Simulation summary

With r2SCAN, we obtain for hcp Y a site magnetic moment (max.) of 0.41 μ_B, a magnetisation μ_0M of 0.24 T, an absolute DOS spin polarization at E_F of 7 % and an energy by which FM order is favored over the best competing order of 6 meV per magnetic atom. With r2SCAN, we obtain for rhombohedral CrBO3 (R-3c, rhombohedral) a site magnetic moment (max.) of 2.44 μ_B, a magnetisation μ_0M of 0.00 T and an energy by which FM order is favored over the best competing order of -3 meV per magnetic atom. With r2SCAN, we obtain for CoZn3 (P63/mmc) a site magnetic moment (max.) of 1.50 μ_B, a magnetisation μ_0M of 0.00 T, an absolute DOS spin polarization at E_F of 0.00 % and an energy by which FM order is favored over the best competing order of -67 meV per magnetic atom. With r2SCAN, we obtain for tetragonal La5Ga2Bi (I4/mcm, tetragonal) a site magnetic moment (max.) of 0.09 μ_B, a magnetisation μ_0M of 0.04 T, an absolute DOS spin polarization at E_F of 22 % and an energy by which FM order is favored over the best competing order of 10 meV per magnetic atom. Calculations on Pd13Au3 (Amm2) with r2SCAN yield a site magnetic moment (max.) of 0.35 μ_B, a magnetisation μ_0M of 0.19 T, an absolute DOS spin polarization at E_F of 62 % and an energy by which FM order is favored over the best competing order of 7 meV per magnetic atom. With r2SCAN, we obtain for orthorhombic Y2MnC4 (Ibam, orthorhombic) a site magnetic moment (max.) of 2.49 μ_B, a magnetisation μ_0M of 0.00 T, an absolute DOS spin polarization at E_F of 0.00 % and an energy by which FM order is favored over the best competing order of -104 meV per magnetic atom. Calculations on tetragonal TcCoIn (I4mm, tetragonal) with r2SCAN yield a site magnetic moment (max.) of 1.10 μ_B, a magnetisation μ_0M of 0.334 T, an absolute DOS spin polarization at E_F of 28 % and an energy by which FM order is favored over the best competing order of 28 meV per magnetic atom. Experimentally, SrMnO3 (Pm-3m) has an ordered moment of 2.6 μB (cubic, for Mn, 77 K). Calculations on SrMnO3 (Pm-3m) with r2SCAN yield a site magnetic moment (max.) of 2.39 μ_B, a magnetisation μ_0M of 0.00 T and an energy by which FM order is favored over the best competing order of -107 meV per magnetic atom. With r2SCAN, we obtain for hexagonal LuZr (P-6m2, hexagonal) a site magnetic moment (max.) of 0.03 μ_B, a magnetisation μ_0M of 0.02 T and an absolute DOS spin polarization at E_F of 9 %. Calculations on orthorhombic Co2CuGe2 (Pmma, orthorhombic) with r2SCAN yield a site magnetic moment (max.) of 0.76 μ_B, a magnetisation μ_0M of 0.164 T, an absolute DOS spin polarization at E_F of 0.00 % and an energy by which FM order is favored over the best competing order of 8 meV per magnetic atom. Calculations on cubic LiCo3Ga4 (Im-3m, cubic) with r2SCAN yield a site magnetic moment (max.) of 0.92 μ_B, a magnetisation μ_0M of 0.00 T, an absolute DOS spin polarization at E_F of 0.00 % and an energy by which FM order is favored over the best competing order of -5 meV per magnetic atom. Calculations on orthorhombic Hf2Zr2Ti (Cmcm, orthorhombic) with r2SCAN yield a site magnetic moment (max.) of 0.68 μ_B, a magnetisation μ_0M of 0.00 T, an absolute DOS spin polarization at E_F of 0.00 % and an energy by which FM order is favored over the best competing order of -9 meV per magnetic atom. With r2SCAN, we obtain for monoclinic Co3Ir2 (C2/m, monoclinic) a site magnetic moment (max.) of 2.09 μ_B, a magnetisation μ_0M of 1.31 T, an absolute DOS spin polarization at E_F of 49 % and an energy by which FM order is favored over the best competing order of 27 meV per magnetic atom. As measured, CeSb (Fm-3m) has an ordered moment of 2.06 μB (NaCl structure, for Ce) and a saturation moment per atom of 1 μB (field-aligned paramagnetic phase above the 1/3 plateau, single crystal, SQUID magnetometry). Calculations on CeSb (Fm-3m) with r2SCAN (remark: the magnetic order is undecided) yield a site magnetic moment (max.) of 1.04 μ_B, a magnetisation μ_0M of 0.00 T, an absolute DOS spin polarization at E_F of 0.00 % and an energy by which FM order is favored over the best competing order of -3 meV per magnetic atom. Calculations on YFeSi (P4/nmm) with r2SCAN yield a site magnetic moment (max.) of 2.87 μ_B, a magnetisation μ_0M of 0.55 T, an absolute DOS spin polarization at E_F of 52 % and an energy by which FM order is favored over the best competing order of 10 meV per magnetic atom. Calculations on orthorhombic Mn3FeGe2 (Amm2, orthorhombic) with r2SCAN yield a site magnetic moment (max.) of 3.61 μ_B, a magnetisation μ_0M of 0.00 T, an absolute DOS spin polarization at E_F of 0.00 % and an energy by which FM order is favored over the best competing order of -30 meV per magnetic atom.